DFT results

Calculations on Cr5Ir (P4/mmm) (-1.5% biaxial strain in the (001) plane) with DFT-PBEsol yield a density of states within about 0.2 eV of the Fermi level of 1.049 states/eV per atom, a spin polarisation near the Fermi level of 4.57 %, an energy relative to the unstrained cell of 7.459 meV/atom and a mean in-plane stress, positive in tension of -6.372 GPa.
With MACE-MPA-0 (machine-learned potential), we obtain for La2Zn3Cd5 (C2) an energy of formation of -0.24 eV per atom.
Calculations on vanadyl phosphate (C2/c) with DFT-PBEsol (remark: doubtful: two programs disagree under PBEsol) yield a volume of 11.4 Å³ per atom. Measurements on VPO5 (Pnma) find a volume of 11.87 Å³/atom (diffraction).
Calculations on Mo3WO12 (Cm) with rev-vdW-DF2 yield a median energy of the optical transitions of 5.265 eV.
With DFT (r2SCAN), we obtain for BaMn2NP (Cmcm) (at 10 GPa) (remark: not the ground state) a density of states within about 0.2 eV of the Fermi level of 0.580 states/eV per atom, a spin polarisation near the Fermi level of 28.62 % and a largest spin moment on one atom of 2.942 μB.
Calculations on Ba2CuO3 (Immm) (+2.4% uniaxial strain along [010]) with SCAN+rVV10 yield a density of states within about 0.2 eV of the Fermi level of 0.116 states/eV per atom.
Calculations on Ba4N2S (Fd-3m) with GLLB-SC yield a calculated band gap of 2.39 eV.
With SCAN+rVV10, we obtain for WFe3Si2 (P4/mmm) (at 6 GPa) a density of states within about 0.2 eV of the Fermi level of 0.356 states/eV per atom.
With DFT-PBEsol, we obtain for fcc aluminum an elastic constant C44 of 34.02 GPa, a Poisson's ratio (Hill average) of 0.336, a longitudinal speed of sound in a polycrystal of 6.673 km/s, a transverse speed of sound in a polycrystal of 3.318 km/s and an elastic Debye temperature of 438.5 K. When it is measured, the C44 is 28 GPa (fcc, single crystal, 300 K, literature measurements), the Poisson's ratio is 0.34 (pure, soft), the longitudinal speed of sound is 6.42 km/s (polycrystal, 295 K), the transverse speed of sound is 3.04 km/s (polycrystal, 295 K) and the Debye temperature is 398 K (fcc).
Calculations on CuAl2O4 (Fd-3m) (+1% uniaxial strain along [001]) with DFT (r2SCAN) yield a net moment of 0.14 μB per atom.
With hybrid DFT (HSE06), we obtain for ScAl3BN5 (Cm) (on the lattice of GaAl3BN5) a mean distance to the nearest neighbour of 1.761 Å and a mean distance from the Sc site to its 4 nearest neighbours of 2.031 Å.
With OFR2, we obtain for Mg6CdAl (P4/mmm) a density of states within about 0.2 eV of the Fermi level of 0.382 states/eV per atom.
With DFT-PBEsol, we obtain for BiNbO4 (Cmc21) (-1% uniaxial strain along [100]) a volume of 13.7 Å³ per atom. In the lab, unstrained BiNbO4 (P-1) shows a volume of 13.55 Å³/atom (diffraction).
Calculations on ordered Cd0.5Zn0.5Te0.25S0.75 (Cm) with DFT-PBEsol yield a calculated smallest direct gap of 0.856 eV.
Calculations on CoIrSi4 (P4/mmm) with LAK yield a volume of 13.9 Å³ per atom.
With rev-vdW-DF2, we obtain for ordered In0.75Ga0.25Te0.5Se0.5 (R3m) (+2.4% biaxial strain in the (0001) plane) an energy relative to the unstrained cell of 6.935 meV/atom and a mean in-plane stress, positive in tension of 1.442 GPa.
Calculations on Ba2Au6Tl5Pb (Pm) with HISS yield a calculated band gap of 0.00 eV.
Calculations on CV2 (P-3m1) (+2% biaxial strain in the (11-20) plane, other dimensions held) with PET-OMAD-S (machine-learned potential) yield an energy relative to the unstrained cell of 13.56 meV/atom and a mean in-plane stress, positive in tension of 9.731 GPa.
With DFT (r2SCAN), we obtain for Ti2Cu3Ni (Cmmm) an energy of formation of -0.02 eV per atom.
Calculations on ordered PuAs0.75P0.25 (Pm-3m) with DFT (r2SCAN) yield a volume of 25.3 Å³ per atom.
Calculations on ordered In0.8Al0.2P0.8Sb0.2 (Imm2) (at 2 GPa) with DFT-PBEsol yield an onset of strong absorption (10 per μm) of 2.010 eV, a reflectance at 589 nm of 36.81 %, a refractive index at 589 nm of 4.007, a refractive index at 193 nm of 1.046 and an extinction coefficient at 193 nm of 2.408.
Calculations on Co3Ni4 (I4/mmm) (+2.4% uniaxial strain along [001]) with DFT-PBEsol yield a net moment of 1.04 μB per atom.
Calculations on ordered In0.25Al0.75Sb0.25As0.75 (P3m1) with DFT-PBEsol yield a mean electron mass of 0.08 electron masses.
Calculations on ordered Ta0.5Nb0.5NiSi (Pmn21) (at 8 GPa) with HISS yield a calculated band gap of 0.00 eV.